Computed values

Formula & Symmetry & Case & Functional & Remark & Volume per atom [Å3/atom] & experimental value \\
\hline
Mg$_{3}$Mn$_{3}$Se$_{4}$Te$_{2}$ & P3m1 & - & CHGNet 0.3.0+D3(BJ) (machine-learned potential) & not the ground state & 27.0 & - \\
hexagonal ZnS & - & - & WC & - & 19.6 & volume = 19.81 Å³/atom (diffraction) \\
K$_{2}$S$_{2}$O$_{5}$ & P2$_{1}$/m & (001) biaxial strain, ε = -0.75% & PBEsol & - & 17.6 & unstrained K2S2O5 (P21/m): volume = 17.50 Å³/atom (diffraction) \\
SrH$_{2}$PbO$_{2}$Br$_{2}$ & Cm & - & rMS-RPBEl & - & 21.2 & - \\
Ag$_{3}$SbTe$_{3}$ & R3c & - & r2SCAN & - & 29.4 & - \\
CaCuRuGe$_{2}$ & I-4m2 & - & HSE06 & - & 17.6 & - \\
YPt$_{2}$NiB & P4/mmm & - & PET-OMat-S (machine-learned potential) & - & 15.2 & - \\
NbMoSSe$_{3}$ & P3m1 & - & LDA & - & 19.3 & - \\
Gd$_{3}$CoSn & Pm-3m & - & PBEsol & - & 25.8 & - \\
PbB$_{2}$ZrS$_{3}$O$_{3}$ & P1 & - & LDA & - & 16.2 & - \\
IrCu & R-3m & - & optB88-vdW & - & 13.5 & - \\
Ca$_{2}$Cd$_{3}$ZnO$_{6}$ & C2 & - & HSE06 & - & 19.4 & - \\
Pd$_{3}$Au & Cmmm & - & r2SCAN+SOC & - & 15.5 & - \\
β-Sn & - & uniaxial strain ∥ [001]: +0.5% & LDA & - & 26.1 & unstrained Sn (I41/amd): volume = 27.06 Å³/atom (298 K, diffraction) \\
W2NbRu2Cu & P4mm & - & PET-OMat-S (machine-learned potential) & - & 15.1 & - \\
MgHg4S4Se & R3m & +0.8% biaxial strain in the (0001) plane & PBEsol & - & 25.7 & - \\